{"formula": "CdZn₃S₂O₂", "sg": "No. 38", "xc": "PBEsol", "bulk modulus [GPa]": 86}
{"formula": "S", "sg": "No. 152", "experiment": "S (Fddd): volume = 25.76 Å³/atom (298 K, diffraction)", "xc": "rev-vdW-DF2", "volume [Å³/atom]": 23.9}
{"formula": "TeO2", "sg": "P43212", "case": "(001) surface, 7.4 Å film", "xc": "PBE+D3", "ionization energy [eV]": 6.17}
{"formula": "AgSb2AlTe5", "sg": "P3m1", "case": "Sn substituting for Al, 1 in 4", "xc": "r2SCAN", "density of states within about 0.4 eV of the Fermi level [states/eV per atom]": 0.227}
{"formula": "Sc3In2N5", "sg": "C2/m", "case": "Ti substituting for Sc (site 1 of 2), 11.1% Ti", "xc": "PBEsol", "computed widest gap near the Fermi level [eV]": 1.197, "computed gap between filled and empty levels [eV]": 0.000}
{"formula": "Au₂Ni₃Sn₂(001) surface", "sg": "No. 12", "case": "film 5.0 angstroms in thickness", "xc": "AM05", "remark": "doubtful: it includes the strain energy of another functional's geometry", "surface energy [J/m2]": 1.15}
{"formula": "SnSi₂Ge₃", "sg": "No. 156", "case": "point defect P_{Ge} (next to 3 Si and 1 Sn), P doping level: 16.7%", "xc": "PBE", "lattice constant a [Å]": 4.122, "lattice constant c [Å]": 9.829, "mean distance from the doped site to its 4 nearest neighbours [Å]": 2.460, "change in volume per atom [%]": -1.424}
{"formula": "chalcopyrite InGaP2", "sg": "I-42d", "case": "(110) surface, 4.0 Å film", "xc": "PBEsol", "ionization energy [eV]": 5.51}
{"formula": "cubic Laves phase CaNi₂", "case": "point defect V_{Ni}⁰, periodic cell with 24 atoms", "xc": "PBE", "density of states within about 0.4 eV of the Fermi level [states/eV per atom]": 0.790}
{"formula": "Al3GaN4", "sg": "P-43m", "xc": "PBEsol", "shear modulus (Hill average) [GPa]": 115.7, "Young's modulus (Hill average) [GPa]": 290.7, "energy of mixing from GaN and AlN in the F-43m structure [meV/atom]": 0.704, "Poisson's ratio (Hill average)": 0.256, "Vickers hardness (empirical estimate) [GPa]": 17.47, "longitudinal speed of sound in a polycrystal [km/s]": 9.382}
{"formula": "nantokite (CuCl)", "experiment": "electronic permittivity = 3.6 (γ)", "xc": "PBEsol", "remark": "doubtful: differences from other cells or methods may come from unequal k-meshes, smearings or other settings", "mean electronic relative permittivity": 5.916}
{"formula": "BAlP₂", "sg": "No. 156", "case": "point defect Sc_{Al}, 1 in every 9 substituted", "xc": "PBE0", "computed widest gap near the Fermi level [eV]": 1.767, "computed gap between filled and empty levels [eV]": 1.767}